First-principles data

According to LDA, P [No. 64] (pressure: 0.5 GPa) has a volume of 17.0 Å³ per atom. Experimentally, P (Cmce) at ambient pressure has a volume of 19.03 Å³/atom (293 K, diffraction). According to r2SCAN+D3(BJ), In3AlN4 [Pm] has a volume of 14.0 Å³ per atom. At the PBEsol level, Ti₂SiGeN₄O₂ [No. 1] (biaxial ε∥ = -0.5%, (001) plane) shows a volume of 14.7 Å³ per atom. At the PBEsol+D3 level, ordered GaSe₀.₇₅S₀.₂₅ [No. 156] shows a volume of 23.0 Å³ per atom. At the PBEsol level, Ni₃SeO₆ [No. 146] (remark: not the ground state) shows a volume of 9.6 Å³ per atom. At the vdW-DF-C09 level, HfWTiN₃ [No. 44] shows a volume of 10.4 Å³ per atom. At the PET-OMat-S (machine-learned potential) level, Ag4CuInSn2 [Pm] (-2% biaxial strain in the (010) plane) shows a volume of 19.7 Å³ per atom. At the GFN1-xTB (tight binding) level, Al2PAs [R3m] (+3% biaxial strain in the (0001) plane) shows a volume of 22.4 Å³ per atom. According to PBE, BaSrTi2O6 [R3m] (-1% biaxial strain in the (0001) plane) has a volume of 12.7 Å³ per atom. According to PET-OMat-S (machine-learned potential), MnFeNi₆ [No. 123] (under uniaxial strain of +1.6% in the [001] direction) has a volume of 11.2 Å³ per atom. According to r²SCAN, TaWMo₂P₄ [No. 25] has a volume of 14.8 Å³ per atom. At the PBEsol level, Ta₂O₅ [No. 59] (under uniaxial strain of +1.5% in the [010] direction) shows a volume of 13.9 Å³ per atom. Experimentally, unstrained Ta2O5 (Pmmm) has a volume of 12.73 Å³/atom (diffraction).